Simulation summary

* LaB6 [Pm-3m], -3% biaxial strain in the (111) plane: DFT (r2SCAN) lattice constant a 4.105 Å, ρ 4.901 g cm⁻³, mean nearest-neighbour distance 1.829 Å, shortest center-to-vertex distance in the La coordination polyhedron 2.964 Å, d_max from La to its first coordination shell 3.134 Å, (111) out-of-plane strain 2.500 %; vs measured: unstrained LaB6 (Pm-3m): density = 4.73 g/cm³; unstrained LaB6 (cubic, CsCl type, Pm-3m): a = 4.153 Å
* Ge3Si2 [R3m], -2.4% biaxial strain in the (0001) plane, other dimensions held: DFT (LDA) (remark: doubtful: the gap is so narrow that the bands may be inverted) harmonic mean of the directional hole effective masses 0.106 m₀
* Ag4Rh [I4/m]: SevenNet-0 (machine-learned potential) E_f 0.15 eV per atom
* CoAuSi2 [Pmn21]: DFT-PBE lattice constant a 3.511 Å, cell parameter along the b axis 5.483 Å, unit-cell parameter c 5.945 Å, ρ 9.056 g cm⁻³, mean nearest-neighbour distance 2.355 Å, shortest center-to-vertex distance in the Si coordination polyhedron 2.323 Å
* Hg6S5Se [P3m1]: SevenNet-0 (machine-learned potential) single-crystal elastic constant C44 10.06 GPa, Poisson's ratio from the Hill-averaged bulk and shear moduli 0.384, longitudinal acoustic velocity (polycrystalline average) 2.932 km s⁻¹, polycrystalline transverse sound velocity 1.274 km s⁻¹, θ_D from the mean sound velocity 141.5 K
* ordered MoS1.5Se0.5 [Imm2]: PET-OMat-S+D3(BJ) (machine-learned potential) volume per atom 18.0 Å³ per atom
* Pt2HfSe6 [P-3m1], uniaxially strained by -0.5% along [1-100]: vdW-DF electronic DOS in a window of about ±0.2 eV centered on the Fermi energy 0.112 states/eV per atom
* ReMo2TiS8 [Imm2], uniaxially strained by -0.5% along [100]: GFN1-xTB (tight binding) (remark: doubtful: it relaxed to a cell whose proportions differ from the given one's by over 8%) electronic DOS in a window of about ±0.4 eV centered on the Fermi energy 0.274 states/eV per atom, energy relative to the unstrained structure 0.166 meV atom⁻¹, applied uniaxial stress (σ > 0 for tension) -0.611 GPa
* Zn3Cd2MgO6 [C222]: PBEsol+D3 harmonic mean of the directional hole effective masses 0.361 m₀
* chalcopyrite AlAgSe2, -4.5% biaxial strain parallel to (100): PBE+D4 energy relative to the unstrained structure 17.29 meV atom⁻¹, half-trace of the in-plane stress tensor (compression negative) -2.538 GPa
* wurtzite SiC, uniaxially strained by -0.75% along [11-20]: rev-vdW-DF2 conduction-band effective mass 0.35 m₀; vs measured: unstrained SiC (phase not stated): electron mass = 0.6 m_e (mean value)
* Al3LuO6 [R3], uniaxially strained by +1.6% along [1-100]: DFT (r2SCAN) conduction-band effective mass 0.39 m₀
* NiCoSi4 [P4/mmm]: WC theoretical band gap E_g 0.00 eV
* Ti2TaNbW4 [P2/m], +1.5% uniaxial strain along [100]: DFT-PBE electronic DOS in a window of about ±0.2 eV centered on the Fermi energy 1.123 states/eV per atom
* Pb3SSe2 [I4/mmm]: DFT-PBE E_f -0.56 eV per atom
* TiSnS4 [P3m1]: DFT (r2SCAN) theoretical band gap E_g 0.61 eV
* Al3P2As [Cm]: PET-OMat-S (machine-learned potential) K_0 77 GPa
* B3 CaTe: DFT (LDA) theoretical band gap E_g 2.87 eV; vs measured: CaTe (Fm-3m): optical gap = 4.1 eV
* NbTaNa2O6 [R3], uniaxially strained by -0.5% along [0001]: DFT-PBEsol theoretical direct gap E_g,dir 2.542 eV
* alpha-CsCrCl3 [P63/mmc], no spin: DFT-PBE (remark: doubtful) E − E(FM start) 1358 meV per Cr atom
* Sn2GeMgO4, two-dimensional structure, uniaxial strain of -0.8% parallel to the shortest primitive vector: DFT-PBEsol conduction-band effective mass 0.59 m₀
* Y5Pd2Bi [I4/mcm]: PET-OMat-S (machine-learned potential) volume per atom 26.5 Å³ per atom
* Bi2ZnAlCu12 [P-6m2]: DFT-PBEsol electronic DOS in a window of about ±0.4 eV centered on the Fermi energy 0.316 states/eV per atom
* GaNaSeTe [P-6m2]: PBE+D3(BJ) theoretical band gap E_g 0.00 eV